Computed values

According to PBEsol+DMFT, the (101) surface of CrPt (P4/mmm) (13.0 Å film) (remark: not the ground state) has a largest lasting moment of a d shell in the paramagnet of 3.849 μB and a largest instantaneous moment of a d shell of 4.024 μB.

According to EV93, an atomically thin sheet of ordered Hf0.6Zr0.4S0.8Se1.2 (Cm, #8) (1-layer) has an electron affinity of 4.61 eV.

According to GGA-PBEsol, an indium dopant on a zinc site (In_Zn) in Ca3ZnMnO6 (R-3c, #167) (1 out of 4) (remark: not the ground state) has a net spin moment of the cell of 11 μB and a largest spin moment on one atom of 2.352 μB.

At the r²SCAN level, a neutral Zn vacancy (next to 1 Pt and 2 Zn) in Y2PtZn3 (Pmm2) (24-atom cell, from the pure elements) shows a defect formation energy of 1.57 eV.

At the DFT-LDA level, a germanium dopant on an oxygen site (Ge_O) (2-fold site) in VMoO5 (vanadyl molybdate) (P4/n, #85) (1 out of 20) (remark: doubtful: it includes the strain energy of another functional's geometry) shows a substitution energy of 5.10 eV.

At the GGA-PBEsol level, a chlorine dopant on an oxygen site (Cl_O) (4-fold site) in BaTiAs2O8 (P-3, #147) (1 out of 24) shows a substitution energy of 1.99 eV.

According to r2SCAN+rVV10, a (001)-oriented surface of ScVO3 (Pnma, #62) (thickness t = 7.5 Å) has a surface energy of 1.90 J/m².

According to HISS, a neutral vacancy on the lanthanum sublattice (V_La) (6-fold site) in La4N2O3 (C2/m, #12) (45 atoms per supercell) (remark: doubtful) has a computed widest gap near the Fermi level of 1.873 eV.

At the MACE-MPA-0 (machine-learned potential) level, Nb2Mo3 (R-3m, #166) shows a lowest optical phonon at the zone centre (negative if imaginary) of 191.3 cm⁻¹.

At the HSE level, a selenium dopant on an iodine site (Se_I) in AgFeI4 (I-4, #82) (x_Se = 12.5%) (remark: not the ground state) shows a computed widest gap near the Fermi level of 0.454 eV, a computed gap between filled and empty levels of 0.454 eV, a net spin moment of the cell of 9 μB and a largest spin moment on one atom of 3.802 μB.

At the HSE level, a film with its surfaces parallel to the (10-10) planes of MgSc3In2 (slab thickness ca. 9 Å, Miller indices {211} referred to the underlying cubic lattice) shows a computed band gap of 0.00 eV.

Measurements on MgGeP2 (sphalerite, F-43m) find a density of 2.92 g/cm³ (298 K, X-ray). At the HSE level, MgGeP2 (magnesium germanium phosphide) (Fdd2, #43) shows a lattice constant a of 8.136 Å, a lattice constant b of 8.138 Å, a lattice constant c of 10.61 Å, a density of 3.006 g/cm³, a mean distance to the nearest neighbour of 2.380 Å and a mean distance from Mg to its 4 nearest neighbours of 2.537 Å.

At the HISS level, Sr3GeN3 (R-3, #148) (remark: doubtful) shows a computed widest gap near the Fermi level of 1.064 eV.

According to r²SCAN, a (010)-oriented surface of Tl2Cu2HfS4 (C2/m, #12) (thickness t = 3.7 Å) has an ionization potential of 5.27 eV.

According to DFT-LDA, a (010)-oriented surface of Ba2IrPdIn4 (Amm2, #38) (thickness t = 6.8 Å) has a density of states within about 0.2 eV of the Fermi level of 0.465 states/eV per atom.

According to r²SCAN, a molybdenum dopant on a vanadium site (Mo_V) in NbVP (P31m, #157) (1 out of 9) has a lattice constant a of 6.598 Å, a lattice constant c of 3.343 Å, a mean distance from the doped site to its 12 nearest neighbours of 2.742 Å and a change in volume per atom of 0.779 %.

According to HSE, a (110)-oriented surface of TaMo2 (P4/mmm, #123) (thickness t = 6.7 Å) has a work function of 4.72 eV.

Experimentally, CeAl (Cmcm) has a saturation moment per atom of 0.8 μB (in a saturating field, 2 K, magnetisation at 140 kOe). At the HSE12 level, CeAl (Cmcm, #63) shows a net moment of 0.51 μB per atom.

At the PET-MAD-S 1.6 (machine-learned potential) level, a neutral gold antisite on the platinum site (Au_Pt) in MgPtAu6 (C2/m, #12) (32-atom supercell, referenced to the pure elements) shows a defect formation energy of 0.28 eV.

At the r²SCAN level, a selenium dopant on a boron site (Se_B) in Nb3B2 (P4/mbm, #127) (1 out of 12) shows a density of states within about 0.4 eV of the Fermi level of 0.292 states/eV per atom.

According to vdW-DF-cx, the (10-10) surface of Al3PAs2 (P63mc) (10.3 Å film) has an ionization potential of 5.46 eV.

At the HSE level, a (100)-oriented surface of GeSc2Te4 (I-4m2, #119) (thickness t = 8.7 Å) shows a computed smallest direct gap of 0.975 eV.

According to DFT-LDA, a neutral arsenic self-interstitial (As_i) in ordered AlAs0.25Sb0.75 (I-42m, #121) (32-atom supercell, referenced to the pure elements) (remark: doubtful: it includes the strain energy of another functional's geometry) has a defect formation energy of 2.25 eV.

As measured, undoped Pb3O4 (P42/mbc) has a band gap of 2.1 eV (diffuse reflectance spectroscopy). At the HSE level, a vanadium dopant on a lead site (site 1 of 2) in Pb3O4 (red lead) (Pbam, #55) (1 out of 12) (remark: doubtful: the run may have ended in a false, metastable or unconverged electronic or spin state) shows a computed widest gap near the Fermi level of 0.496 eV, a computed gap between filled and empty levels of 0.000 eV, a net spin moment of the cell of 0.000 μB and a largest spin moment on one atom of 0.000 μB.

At the MS-PBEl level, As substituting for Si (4-fold site) in Ca2Rh4AlSi3 (C222) (1 in 9) shows a density of states within about 0.4 eV of the Fermi level of 0.416 states/eV per atom.

According to r²SCAN, a (110)-oriented surface of Cu2HgSiS2Se2 (Fmm2, #42) (thickness t = 11.1 Å) has an electron affinity of 5.37 eV.

According to TM, Zr2Si (dizirconium silicide) (I4/mcm, #140) has a density of states within about 0.4 eV of the Fermi level of 0.582 states/eV per atom.

According to HSE, a neutral vacancy on the boron sublattice (V_B) in MgNi3B (Pm-3m, #221) (35 atoms per supercell) (remark: doubtful: the average over energy may be far from the value at the Fermi level itself, and can even change the other way) has a density of states within about 0.4 eV of the Fermi level of 0.391 states/eV per atom.

At the vdW-DF-cx level, the (001) surface of Sc2SbS (Pnma) (13.1 Å film) (remark: doubtful: it includes the strain energy of another functional's geometry) shows a surface energy of 1.67 J/m².

According to HISS, a silver dopant on a molybdenum site (Ag_Mo) in MoP2 (molybdenum diphosphide) (Cmc2_1, #36) (x_Ag = 12.5%) has a density of states within about 0.4 eV of the Fermi level of 0.140 states/eV per atom.

According to TPSSh, Hg substituting for Zn (next to 2 Se and 2 Te) in Zn4SSe2Te (Amm2) (1 in 16) has a computed widest gap near the Fermi level of 1.184 eV and a computed gap between filled and empty levels of 1.184 eV.

At the GGA-PBEsol level, a (10-11)-oriented surface of Fe7Pt6 (R-3m, #166) (thickness t = 12.2 Å) shows a net moment of 1.65 μB per atom.